DFT (r2SCAN) run on P2Ru2Y (space group I4/mmm), +2% [001] uniaxial strain finished: average volume per atom = 15.8 Å^3/atom
LAK run on niobium metal finished: average volume per atom = 19.3 Å^3/atom; vs experiment: volume 18.07 Å³/atom (diffraction)
r²SCAN+rVV10 run on ordered In0.5Al0.5P (space group P-4m2), -1% [001] uniaxial strain finished: average volume per atom = 22.7 Å^3/atom
PET-MAD-S 1.6 (machine-learned potential) run on Nb8Ni2SnSi (space group P422), +2.25% biaxial strain in the (110) plane finished: average volume per atom = 17.3 Å^3/atom
CHGNet 0.3.0 (machine-learned potential) run on pentaniobium trisilicide (space group I4/mcm), +3% isotropic strain within the (001) plane finished: average volume per atom = 16.6 Å^3/atom; vs experiment: unstrained Nb5Si3 (I4/mcm): volume 16.03 Å³/atom (diffraction)
PW91 run on AgS (space group C2/c) finished: average volume per atom = 20.6 Å^3/atom
PET-OMat-S (machine-learned potential) run on Co4N4Os (space group P-43m) finished: average volume per atom = 10.2 Å^3/atom
SevenNet-0 (machine-learned potential) run on In2SeS (space group Pmn21) finished: average volume per atom = 26.9 Å^3/atom